First-principles data

With HSE06 hybrid DFT, we obtain for the Tl-Sn compound Tl5Sn3 in P4/mmm, tetragonal (remark: doubtful: it relaxed to a cell whose proportions differ from the given one's by over 8%) a formation energy per atom of 0.08 eV per atom.
Calculations on lead tin telluride (PbSn5Te6) in C2/m, monoclinic with TM (remark: doubtful: the cell isn't fully relaxed) yield a formation energy per atom of -0.32 eV per atom.
With DFT (PBEsol), we obtain for yttrium cobalt nickel silicide (Y2Co3NiSi4) in C222, orthorhombic a formation energy per atom of -0.90 eV per atom.
Calculations on As1 B4 N2 P1 in P3m1, trigonal with HSE06 hybrid DFT (remark: doubtful: it includes the strain energy of another functional's geometry) yield a formation energy per atom of -0.08 eV per atom.
With r2SCAN meta-GGA, we obtain for Ge1 Ni4 Si3 Zr4 in Pm, monoclinic a formation energy per atom of -0.91 eV per atom.
With LAK, we obtain for tungsten niobium selenide (WNb3Se8) in P-6m2, hexagonal (remark: doubtful: it includes the strain energy of another functional's geometry) a formation energy per atom of -0.78 eV per atom.
With AM05, we obtain for manganese monogermanide in P6/mmm, hexagonal (ferromagnetic configuration) (remark: doubtful: it includes the strain energy of another functional's geometry) a formation energy per atom of -0.16 eV per atom.
Calculations on ordered Nb3As0.75P0.25 in Fm-3, cubic with r2SCAN meta-GGA yield a formation energy per atom of -0.45 eV per atom.
When Co2FeSi (Fm-3m) is measured, the formation enthalpy is -154 kJ/mol (powder, 298 K, high-temperature direct synthesis calorimetry). Calculations on cobalt iron silicide (Co2FeSi) in Pm-3m, cubic with DFT (PBEsol) yield a formation energy per atom of -0.36 eV per atom.
Calculations on PbLaAgSe3 in P21/m with vdW-DF2 (remark: doubtful: it includes the strain energy of another functional's geometry) yield a formation energy per atom of -1.02 eV per atom.
With r2SCAN+rVV10, we obtain for Hf1 S2 Se4 Zr2 in P3m1, trigonal a formation energy per atom of -1.67 eV per atom.
Calculations on the Zr-Cd-Mg compound ZrCdMg2 in P4/mmm, tetragonal with DFT-LDA yield a formation energy per atom of -0.09 eV per atom.